Calculated properties

When bcc iron(001) surface (14.2 Å thick layer) is calculated with DFT (PBE), the theoretical band gap is 0.00 eV. Experimentally, bulk Fe (Im-3m) has a band gap of 0 eV (a metal, no gap). When F substituting for O in a sheet of YOI (1 in 8) is calculated with DFT (PBE) (remark: doubtful), the work function is 2.77 eV. When neutral V_Al in AlB2N2P in Cm (36-site supercell) is calculated with r²SCAN+D3(BJ), the mean outward shift of the defect site's first shell of neighbours is 0.040 Å and the largest shift of a host atom is 0.288 Å. We ran DFT (PBEsol) on Ta2TiN3 in I4/mmm and found that its formation energy is -1.39 eV per atom. We ran r2SCAN meta-GGA on Zn2MgO3(010) surface in Imm2 (14.5 Å thick layer) and found that its surface energy is 1.18 J/m². When Ni6Pt2GeSi7 in Pm is calculated with AM05, the density of states within about 0.4 eV of the Fermi level is 0.284 states/eV per atom. We ran HSEsol on the (11-20) surface of Al2AsSb in P3m1 (4.2 Å film) and found that its electron affinity is 3.60 eV. We ran PET-OMAD-S (machine-learned potential) on Sn2Ag3Li3 in Pmmm and found that its formation energy is -0.27 eV per atom. We ran DFT (PBEsol) on InCsI2(10-10) surface in P-3m1 (4.5 Å thick layer) and found that its electron affinity is 2.83 eV. We ran DFT (PBEsol) on Sn substituting for Ta (site 2 of 2) in Ta3NbC4 in Cmmm (1 in 12) and found that its density of states within about 0.4 eV of the Fermi level is 0.325 states/eV per atom. We ran DFT (PBE) on HfTiCN(110) surface in P4/mmm (6.8 Å thick layer) and found that its work function is 3.09 eV. When ordered AlP0.5As0.5(11-20) surface in R3m (5.9 Å thick layer) is calculated with PBE+D3(BJ), the ionization potential is 5.24 eV. We ran HSEsol on tetragonal rutile vanadium dioxide(100) surface (11.3 Å thick layer) and found that its net magnetic moment is 0.33 μB per atom. We ran r²SCAN+rVV10 on C15 TaCo2 in Fd-3m and found that its density of states within about 0.4 eV of the Fermi level is 0.996 states/eV per atom, its spin polarisation near the Fermi level is 4.40 % and its largest spin moment on one atom is 1.504 μB. When HfIn2SiO7 in Cm is calculated with LAK (remark: doubtful: it includes the strain energy of another functional's geometry), the energy of mixing from In2Hf2O7 and In2Si2O7 in the C2/m structure is 6.400 meV/atom. When neutral Sr_i in SrLiN in P42/mmc (24-atom supercell, referenced to the pure elements) is calculated with r2SCAN meta-GGA (remark: doubtful: it includes the strain energy of another functional's geometry), the formation energy is 3.43 eV.